When Al1 As2 Ga3 P2 (I2₁2₁2₁, orthorhombic) is calculated with PET-OMat-S (machine-learned potential), the volume is 22.2 Å³/atom.
When Co1 Mn1 Nb1 Sc1 (P4mm, tetragonal) is calculated with LDA (remark: doubtful: it includes the strain energy of another functional's geometry), the formation energy is -0.19 eV/atom.
When Co1 Cu1 Fe2 (Cmcm, orthorhombic) is calculated with BLYP, the density of states within about 0.4 eV of the Fermi level is 0.758 states/eV per atom, the spin polarisation near the Fermi level is -37.93 % and the largest spin moment on one atom is 2.566 μB.
When Mo₂GaC MAX phase is calculated with PET-OMat-S (machine-learned potential), the volume is 13.5 Å³/atom.
We ran PBEsol on D0a Cu₃Al and found that its lattice constant a is 4.181 Å, its lattice constant b is 5.100 Å, its lattice constant c is 4.495 Å, its density is 7.540 g/cm³ and its mean distance to the nearest neighbour is 2.545 Å.
When Fe1 Mn1 Pt2 (Pmmm, orthorhombic) (-1% uniaxial strain along [010]) is calculated with PET-OMat-S (machine-learned potential), the volume is 12.9 Å³/atom.
In the lab, Co0.5Mn0.5B (alloy, Pnma) shows a saturation moment per atom of 0.4245 μB (VSM). When B2 Co1 Mn1 (Pmn2₁, orthorhombic) is calculated with LDA, the magnetic moment is 0.46 μB/atom.
We ran MACE-MPA-0 (machine-learned potential) on Al1 O2 Pb1 (P6₃/mmc, hexagonal) and found that its bulk modulus is 57 GPa.
In the lab, Ga1 Li1 S2 (Pna21) shows a volume of 20.01 Å³/atom (diffraction). When Ga1 Li1 S2 (P3m1, trigonal) is calculated with PBEsol (remark: doubtful), the volume is 20.0 Å³/atom.
We ran PBE on Hf2 O8 Ti1 V1 (Pmm2, orthorhombic) and found that its largest spin moment on one atom is 1.168 μB.
When CaP6 (Pm-3m) is calculated with HSE06, the theoretical band gap is 0.00 eV.
We ran PBE on As2 Ga3 P1 (P6₃mc, hexagonal) and found that its formation energy is -0.35 eV/atom.
When In4 S1 Se2 Te1 (Fmm2, orthorhombic) (-4.5% biaxial strain in the (001) plane) is calculated with PET-OMat-S (machine-learned potential), the volume is 28.5 Å³/atom.
As measured, WC (P-6m2) has a formation enthalpy of -38 kJ/mol (298 K). We ran BLYP on hexagonal WC and found that its formation energy is -0.23 eV/atom.
We ran PET-MAD-S 1.6 (machine-learned potential) on C1 Ge1 Pb2 (Pmn2₁, orthorhombic) (remark: without LO-TO splitting) and found that its highest zone-center phonon is 459 cm-1.
When ordered LuAs₀.₇₅P₀.₂₅ (Pm3̄m, cubic) is calculated with PET-MAD-S 1.6 (machine-learned potential), the lowest optical phonon at the zone centre (negative if imaginary) is 84.00 cm⁻¹.
We ran PBEsol on Cs2 Te3 (Cmc2₁, orthorhombic) and found that its transverse speed of sound in a polycrystal is 1.318 km/s and its elastic Debye temperature is 124.8 K.
When CoGa2O4 (Fd-3m) is calculated with PBEsol, the largest spin moment on one atom is 2.446 μB.
When ordered ZnSe₀.₅S₀.₅ (P3m1, trigonal) (P3m1 order with 25% unlike pairs) is calculated with MACE-MPA-0 (machine-learned potential), the volume is 22.0 Å³/atom.
We ran PBEsol on cubic BAs (F-43m) (-1.6% biaxial strain in the (001) plane) and found that its energy relative to the unstrained cell is 7.495 meV/atom and its mean in-plane stress, positive in tension is -5.319 GPa.
We ran optB88-vdW on H2 K1 Li1 Te2 (Pm, monoclinic) and found that its hole mass (harmonic mean over directions) is 0.790 m_e.
We ran r2SCAN on Au1 Cu1 Sn2 (P3m1, trigonal) (+2% uniaxial strain along [0001], other dimensions held) and found that its mean distance to the nearest neighbour is 2.693 Å, its shortest distance from Sn to its first shell of neighbours is 2.745 Å and its longest distance from Sn to its first shell of neighbours is 2.867 Å.
We ran PBE on Co2 Cu1 Ge2 (Pmma, orthorhombic) (+1.6% biaxial strain in the (100) plane, other dimensions held) and found that its mean distance to the nearest neighbour is 2.442 Å, its shortest distance from Ge to its first shell of neighbours is 2.412 Å and its longest distance from Ge to its first shell of neighbours is 2.687 Å.
When Ge1 Mg1 N1 P1 (P3m1, trigonal) (+2% uniaxial strain along [11-20], other dimensions held) is calculated with PBEsol, the lowest optical phonon at the zone centre (negative if imaginary) is 136.0 cm⁻¹, the mean electronic relative permittivity is 8.096 and the long-wavelength refractive index (mean over directions) is 2.845.
When NdCrO3 (Pm-3m) is calculated with WC (remark: not the ground state), the magnetic moment is 1.20 μB/atom.
We ran AM05 on Al1 B2 Mo2 (Cmmm, orthorhombic) (on the lattice of Mn2AlB2) and found that its theoretical band gap is 0.00 eV.
We ran PBE on Al3 Ti1 Zn1 Zr3 (Pm, monoclinic) and found that its theoretical band gap is 0.00 eV.
When SnC (P63mc) (at 16 GPa) is calculated with GW (G0W0 from PBEsol), the theoretical band gap is 2.06 eV.
When O2 Pb1 Zn1 (Pmma, orthorhombic) is calculated with LDA, the volume is 17.3 Å³/atom.
When Pd5 Se1 Zn1 (P4/mmm, tetragonal) is calculated with MACE-MPA-0 (machine-learned potential), the lowest optical phonon at the zone centre (negative if imaginary) is 76.50 cm⁻¹.
We ran GFN1-xTB (tight binding) on C1 N4 Si2 (P2₁/m, monoclinic) (+2% uniaxial strain along [010]) (remark: without LO-TO splitting) and found that its highest zone-center phonon is 1096 cm-1.
When Al1 As2 In2 P1 (I4̄m2, tetragonal) is calculated with PET-MAD-S 1.6 (machine-learned potential), the elastic constant C44 is 41.92 GPa, the Poisson's ratio (Hill average) is 0.291, the Vickers hardness (empirical estimate) is 4.694 GPa, the longitudinal speed of sound in a polycrystal is 4.717 km/s, the transverse speed of sound in a polycrystal is 2.563 km/s and the elastic Debye temperature is 288.9 K.